First-principles data

formula  space group  case  experiment  method  calculated E_gap [eV]
(1 0 0)-oriented InGaAsSb surface  #25  slab thickness = 15.3 Å  -  DFT (LDA)  0.21
alpha-MoCl3  -  -  -  HSE06@PBE  1.54
Sr2TiNbO6  #123  -  -  DFT (LDA)  0.00
V2TaNbO8  #6  -  -  r²SCAN+rVV10  0.00
B2CTe  #156  free-standing 2D crystal, 2-layer  -  PBE+rVV10L  0.00
CuAlPBr  R3m  sheet, 2 layers  -  rev-vdW-DF2  0.00
Ga2Se2S  #1  -  -  HSE06@PBE  1.93
2H-WTe2  -  free-standing 2D crystal, 3-layer  WTe2 (1T' monolayer, Pmn21): band gap = 0.06 eV (monolayer, film, ARPES)  optB88-vdW  0.91
RuCo3Al4  P4/mmm  (110) surface, 4.1 Å film  -  DFT (PBEsol)  0.00
ZrPtSi  Pnma  (001) surface, 3.8 Å film  -  PW91  0.00
(11-20)-oriented TiSiC2 surface  #186  slab thickness = 6.4 Å  -  PW91  0.84
YGaSe3  #156  free-standing 2D crystal, 1-layer  -  DFT (r2SCAN)  0.36